Al2In3AsSb4 [No. 160], -2% (10-10) biaxial strain | DFT-r2SCAN (remark: without LO-TO splitting) | highest zone-center phonon frequency: 363 cm⁻¹
HgBeGeTe4 [No. 82] | DFT-HSE06 | volume: 30.4 Å³ per atom
Ca3PBr3 [No. 221], uniaxial [001] strain of -1% | HSEsol | theoretical band gap: 2.46 eV
ZrS2 [C2/m] | DFT-r2SCAN (remark: without LO-TO splitting) | highest zone-center phonon frequency: 400 cm⁻¹ [observed: ZrS2 (1T trigonal, P-3m1): highest zone-centre phonon 334 cm⁻¹ (300 K, micro-Raman spectroscopy)]